{"compound": "TiAl2 intermetallic", "space_group": "No. 12", "system": "substitutional Pb impurity at the Ti site (Pb_Ti), 1 in every 18 substituted", "method": "vdW-DF-C09", "density of states within about 0.4 eV of the Fermi energy [states/eV per atom]": 0.508}
{"compound": "titanium telluride (Ti5Te8)", "space_group": "No. 12", "system": "neutral Ti vacancy (V_Ti) (8-fold site), calculated in a cell of 26 atoms", "method": "DFT-PBEsol", "density of states within about 0.4 eV of the Fermi energy [states/eV per atom]": 0.653}
{"compound": "copper titanium oxide (Cu2Ti3O8)", "space_group": "No. 12", "system": "substitutional Sb impurity at the Ti site (Sb_Ti) (site 1 of 2), 1 in every 6 substituted", "method": "DFT-HSE06", "remark": "not the ground state", "calculated maximum bandgap in the neighbourhood of the Fermi energy [eV]": 2.525, "calculated HOMO-LUMO energy gap ΔE_HL [eV]": 0.000, "total spin magnetic moment of the cell [μ_B]": 3, "largest on-site spin moment [μ_B]": 0.698}
{"compound": "LaNiCu2", "space_group": "R3m", "system": "(11-20) surface, 4.1 Å film", "method": "r2SCAN+rVV10", "work function φ [eV]": 3.6}
{"compound": "ordered In0.1Ga0.1Al0.8N", "space_group": "No. 83", "method": "DFT-r2SCAN", "volume [Å3/atom]": 9}
{"compound": "In3PAs2", "space_group": "No. 186", "system": "neutral P vacancy (V_P), calculated in a cell of 36 atoms", "method": "DFT-r2SCAN", "average outward relaxation of the first-neighbor shell around the defect [angstrom]": -0.267, "largest displacement magnitude among host-lattice atoms [angstrom]": 0.604}
{"compound": "cesium indium bromide (CsInBr2)", "space_group": "No. 15", "system": "neutral In vacancy (V_In), calculated in a cell of 32 atoms", "method": "DFT-HSE06", "calculated maximum bandgap in the neighbourhood of the Fermi energy [eV]": 2.372, "calculated HOMO-LUMO energy gap ΔE_HL [eV]": 0.000}
{"compound": "La2PdAl6 intermetallic", "space_group": "No. 164", "system": "(10-10) face, 21.0 Å slab", "method": "DFT-PBEsol", "work function φ [eV]": 3.2}
{"compound": "VCuGa2 intermetallic", "space_group": "No. 123", "system": "neutral Ga-on-vanadium antisite defect (Ga_V), calculated in a cell of 32 atoms", "method": "WC", "density of states within about 0.4 eV of the Fermi energy [states/eV per atom]": 0.491}
{"compound": "Sc4SbBi3", "space_group": "No. 13", "system": "substitutional Pb impurity at the Sc site (Pb_Sc) (next to 5 Bi and 1 Sb), x_Pb = 12.5%", "method": "DFT (LDA)", "density of states within about 0.4 eV of the Fermi energy [states/eV per atom]": 0.320}
{"compound": "ScPtGa intermetallic", "space_group": "No. 187", "method": "DFT-r2SCAN", "lattice constant a [angstrom]": 4.342, "c [angstrom]": 3.190}
{"compound": "cerium cobalt germanide (CeCo2Ge2)", "space_group": "No. 139", "method": "DFT-PBEsol", "formation energy from the elements [eV atom⁻¹]": -0.6}
{"compound": "Y3PtPd2In3 intermetallic", "space_group": "No. 189", "method": "DFT-HSE06", "density of states within about 0.2 eV of the Fermi energy [states/eV per atom]": 0.616}
{"compound": "TaNbCo4Al2", "space_group": "P4/mmm", "method": "DFT-PBEsol", "density of states within about 0.4 eV of the Fermi energy [states/eV per atom]": 0.532, "spin polarisation near the Fermi level [%]": 6.26, "largest on-site spin moment [μ_B]": 0.989, "magnetocrystalline anisotropy per atom (positive favours an easy axis over an easy plane) [meV per atom]": 0.017, "magnetocrystalline anisotropy constant K (K > 0 for an easy axis) [MJ/m³]": 0.211, "m_L (most magnetic element) [μ_B]": 0.044}
{"compound": "zinc-blende gallium(III) antimonide", "space_group": "No. 216", "system": "substitutional Be impurity at the Ga site (Be_Ga), 1 in every 16 substituted", "method": "r2SCAN+rVV10", "remark": "doubtful", "energy of substitution [eV]": 0.5}
{"compound": "α-PbO2-type tin(IV) oxide", "space_group": "No. 60", "system": "substitutional Au impurity at the Sn site (Au_Sn), x_Au = 12.5%", "measured": "SnO2 (Pbcn): band gap 3.74 eV (film, optical transmission)", "method": "SCAN+rVV10", "remark": "doubtful", "calculated maximum bandgap in the neighbourhood of the Fermi energy [eV]": 0.635}